CsCl-type CsI in Pm-3m, at 2 GPa
functional: PBE0@PBE
calculated min. direct gap: 5.785 eV
experiment: CsI (Pm-3m) at ambient pressure: band gap 6.2 eV